Compound & Space group & Case & Method & Remark & Result & measured \\
\hline
ScRuNiSi$_{2}$ & I$\bar{4}$m2, no. 119 & neutral point defect $\mathrm{Si_{Ni}}$, 25-atom cell, μ$_{i}$ = μ$_{i}$(pure element) & PBEsol & - & formation enthalpy 1.25 eV & - \\
Si$_{2}$C$_{3}$ & Cm, no. 8 & point defect $\mathrm{F_{C}}$ (site 6 of 6), 1-in-30 replacement & TM & - & total spin moment per cell 1 μB; maximum site-projected spin moment 0.340 μB & - \\
Sc$_{6}$MoAs$_{2}$ & P$\bar{6}$2m, no. 189 & - & OFR2 & - & DOS within ~0.2 eV of E$_{F}$ 0.614 states/eV per atom & - \\
LaHf$_{2}$Ir$_{2}$(100) & I4/mmm, no. 139 & 6.7 Å thick film & LDA & - & DOS within ~0.2 eV of E$_{F}$ 1.081 states/eV per atom & - \\
Mg$_{4}$Au$_{6}$InHg & P2/m, no. 10 & - & PET-MAD-S 1.6 (machine-learned potential) & - & compression modulus 84 GPa & - \\
Nb$_{2}$WMo$_{4}$(100) & Fmm2, no. 42 & 6.3 Å thick film & PBEsol & - & work function Φ 3.96 eV & - \\
MgBe$_{2}$N$_{2}$(10$\bar{1}$1) & P$\bar{3}$m1, no. 164 & 11.4 Å thick film & TASK & - & valence band maximum below the vacuum level 3.74 eV & - \\
LaNi6Si4 & P-6m2 & neutral H interstitial, 33-atom cell, from the pure elements & r2SCAN+rVV10 & - & formation enthalpy 0.53 eV & - \\
In2GaP3 & Pmm2 & neutral In-on-P antisite (site 1 of 4), 24-atom cell & SCAN+rVV10 & doubtful: the moment doesn't fit the electron count, so bands are partly filled on this k-mesh & total spin moment per cell 0.780 μB; maximum site-projected spin moment 0.118 μB & - \\
Au$_{2}$Cu$_{13}$(100) & P$\bar{1}$, no. 2 & 10.7 Å thick film & AM05 & - & DOS within ~0.2 eV of E$_{F}$ 0.270 states/eV per atom & - \\
Ta2WVS8 & P-6m2 & Bi substituting for S (site 4 of 4), 1 in 24 & r2SCAN+rVV10 & doubtful & total spin moment per cell 4.398 μB & - \\
AgCu2Sn4 & R-3m & (10-11) surface, 11.2 Å film & PBEsol & doubtful & DOS within ~0.2 eV of E$_{F}$ 0.434 states/eV per atom & - \\
Y4As3Te & Pmmm & - & LDA & - & DOS within ~0.4 eV of E$_{F}$ 0.248 states/eV per atom & - \\
2H-TaS$_{2}$ & - & point defect $\mathrm{La_{Ta}}$, 1-in-8 replacement & TM & doubtful: the cells may differ in a second way, such as a distortion that only some of them made, so their differences needn't come from the stated change & DOS within ~0.4 eV of E$_{F}$ 0.521 states/eV per atom & - \\
Ga4AlSb5 & I-4m2 & Te substituting for Sb (site 1 of 3), 1 in 15 & optPBE-vdW & doubtful: it includes the strain energy of another functional's geometry & substitution energy E$_{sub}$ 0.27 eV & - \\
V$_{5}$S$_{4}$ & I4/m, no. 87 & - & MACE-MPA-0 (machine-learned potential) & - & volume 14.1 Å3/atom & volume 14.47 Å³/atom (diffraction) \\
FeCoNi$_{3}$(100) & I4mm, no. 107 & 4.9 Å thick film & EAM (force field) & doubtful: the cells may differ in a second way, such as a distortion that only some of them made, so their differences needn't come from the stated change & E$_{surf}$ 2.03 J/m2 & - \\
Na2InBiI6 & R3 & Hf substituting for Bi, 1 in 4 & r²SCAN & - & total spin moment per cell 1 μB; maximum site-projected spin moment 0.564 μB & - \\
SrSnF$_{6}$ & P312, no. 149 & point defect $\mathrm{Ta_{Sn}}$, 1-in-6 replacement & r2SCANh & - & calculated largest gap near E$_{F}$ 6.718 eV; calculated ε(lowest unoccupied) − ε(highest occupied) 1.004 eV; total spin moment per cell 1 μB; maximum site-projected spin moment 0.523 μB & - \\
Y$_{6}$RhZn$_{5}$ & C2/m, no. 12 & point defect $\mathrm{Au_{Zn}}$ (next to 8 Y and 6 Zn), 1-in-15 replacement & BEEF-vdW & doubtful: it includes the strain energy of another functional's geometry & substitution energy E$_{sub}$ -0.85 eV & - \\
Sb4Te2S & R-3m & neutral Sb-on-Te antisite, 28-atom cell, from the pure elements & r2SCAN+D3(BJ) & - & formation enthalpy 0.37 eV & - \\
Fr$_{2}$Ga$_{3}$ & Fmmm, no. 69 & point defect $\mathrm{Sn_{Ga}}$ (5-fold site), 1-in-18 replacement & r²SCAN & - & unit-cell edge length a 9.022 Å; b 9.027 Å; c lattice constant 17.27 Å; mean distance between the dopant and its 5 nearest neighbours 2.835 Å; volumetric strain based on volume per atom 2.522 % & - \\
VTaO$_{4}$ & C2/m, no. 12 & neutral point defect $\mathrm{Vac_{V}}$, 36 atoms per supercell & PBEsol & doubtful: it relaxed to a cell whose proportions differ from the given one's by over 8% & total spin moment per cell 7 μB; maximum site-projected spin moment 1.151 μB & - \\
RuPSe & P21/c & (010) surface, 11.8 Å film & rev-vdW-DF2 & doubtful: the gap is so narrow that the bands may be crossed or inverted & calculated E$_{g}$ (direct) 0.281 eV & - \\